DFT results

Calculations on strontium squarate (space group I4<sub>1</sub>/amd) (in the CaC<sub>4</sub>O<sub>4</sub> lattice) with HSE06 yield a computed band gap of 5.44 eV. Calculations on AlIn<sub>6</sub>P<sub>5</sub>Sb<sub>2</sub> (space group R3m) (+2.4% biaxial strain parallel to (0001), zero out-of-plane strain) with HSE06 yield a computed band gap of 0.00 eV. With PBEsol, we obtain for Ca5P8 (space group C2/m) (+1% biaxial strain in the (001) plane) a computed band gap of 1.01 eV. Calculations on 2H-NbSe2 (space group P63/mmc) (+2% uniaxial strain along [11-20], other dimensions held) with HSE06+D3(BJ) yield a computed band gap of 0.00 eV. In experiments on unstrained NbSe2 (P63/mmc), the band gap is 0 eV (a metal, no gap). Calculations on HfTiN (hafnium titanium nitride) (space group P4/nmm) (in the HfCrN lattice) with HSE06 yield a computed band gap of 0.00 eV. With r2SCAN, we obtain for GaIn<sub>3</sub>AsSb<sub>3</sub> (space group R3m) a computed band gap of 0.00 eV. With r2SCAN, we obtain for Ca<sub>3</sub>AlN<sub>3</sub> (calcium aluminum nitride) (space group Cmcm) a computed band gap of 0.57 eV. With HSE06+D3(BJ), we obtain for C<sub>2</sub>H<sub>9</sub>N<sub>4</sub>Se<sub>4</sub>P (space group Cc) a computed band gap of 3.18 eV. Calculations on FePbC<sub>2</sub>O<sub>6</sub> (space group R-3m) with HSE06 yield a computed band gap of 2.17 eV. Calculations on YHCl<sub>2</sub> (space group P6<sub>3</sub>/mmc) with rMGGAC yield a computed band gap of 4.71 eV. With HSE06, we obtain for intermetallic MnOs<sub>4</sub>Co<sub>2</sub>Pd (space group I4/mmm) (remark: doubtful: the cell isn't fully relaxed) a computed band gap of 0.00 eV. With DD-r2SCANH, we obtain for wurtzite GaP (space group P63mc) (+3.38% shear strain between [1-100] and [11-20]) a computed band gap of 1.90 eV. As measured, GaP (P63mc) has a band gap of 2.19 eV (nanostructure, film, 10 K, photoluminescence excitation). With HSE12s, we obtain for Mn<sub>5</sub>Ga<sub>2</sub>Ge (manganese gallium germanide) (space group I-4m2) (remark: not the ground state) a computed band gap of 0.00 eV. With DD-r2SCANH, we obtain for SO3 (space group P21/c) a computed band gap of 10.09 eV. Calculations on stibnite antimony trisulfide (space group Pnma) with rev-vdW-DF2 yield a computed band gap of 1.21 eV. In experiments on Sb2S3 (Pnma), the band gap is 1.7 eV (antimonite). With GW (G0W0 from r2SCAN), we obtain for CaPtO<sub>3</sub> (calcium platinum oxide) (space group P6<sub>3</sub>mc) a computed band gap of 3.92 eV. With M06-2X, we obtain for K<sub>5</sub>PdAgO<sub>2</sub> (potassium palladium silver oxide) (space group P4/mmm) (remark: doubtful) a computed band gap of 2.99 eV. Calculations on La<sub>3</sub>Ni<sub>2</sub>S<sub>6</sub> (lanthanum nickel sulfide) (space group I4/mmm) (biaxial ε<sub>∥</sub> = +1.2%, (001) plane) with PBEsol+DMFT yield a computed band gap of 0.00 eV. Calculations on Rb<sub>2</sub>TiWN<sub>4</sub> (rubidium titanium tungsten nitride) (space group I-4) with HSE06 yield a computed band gap of 2.70 eV. With PBEsol, we obtain for Mg<sub>2</sub>SiS<sub>4</sub> (space group P-3m1) (under uniaxial strain of +2% in the [11-20] direction, other dimensions fixed) a computed band gap of 2.16 eV. Calculations on PbBeMgSiAs<sub>4</sub> (space group C2) with GW (G0W0 from r2SCAN) yield a computed band gap of 0.60 eV. Calculations on Ga<sub>2</sub>Se<sub>2</sub>Te (space group I4<sub>1</sub>md) (+1.5% biaxial strain parallel to (001), zero out-of-plane strain) with HSE06 yield a computed band gap of 2.61 eV. With MS2, we obtain for MgCd<sub>6</sub>S<sub>7</sub> (magnesium cadmium sulfide) (space group R3m) (biaxial ε<sub>∥</sub> = +1.5%, (0001) plane) a computed band gap of 1.64 eV. With HSEsol, we obtain for Cu<sub>2</sub>NaKTeSe (space group P-3m1) a computed band gap of 0.77 eV. With PBEsol+DMFT, we obtain for Cd<sub>2</sub>InVAs<sub>4</sub> (cadmium indium vanadium arsenide) (space group I-4) (+1.5% biaxial strain parallel to (001), zero out-of-plane strain) a computed band gap of 0.00 eV. With HSE06, we obtain for zinc silicate (space group I-42d) a computed band gap of 4.66 eV. Experiment gives Zn2SiO4 (willemite, R-3) a band gap of 5.4 eV. Calculations on intermetallic WFeIr<sub>6</sub> (space group P4/mmm) with PBEsol yield a computed band gap of 0.00 eV. With PBEsol, we obtain for SrVFeP<sub>2</sub> (strontium vanadium iron phosphide) (space group I-4m2) a computed band gap of 0.00 eV. Calculations on strontium nitride (space group C2/m) with r2SCAN yield a computed band gap of 1.15 eV. With r2SCAN+SOC, we obtain for intermetallic La<sub>12</sub>Sn<sub>3</sub>Al (space group P4/mmm) a computed band gap of 0.00 eV. With TPSSh, we obtain for PtKO<sub>6</sub>I (space group P312) a computed band gap of 3.13 eV. Calculations on intermetallic SrAu<sub>4</sub>Sn (space group F-43m) with r2SCAN yield a computed band gap of 0.00 eV.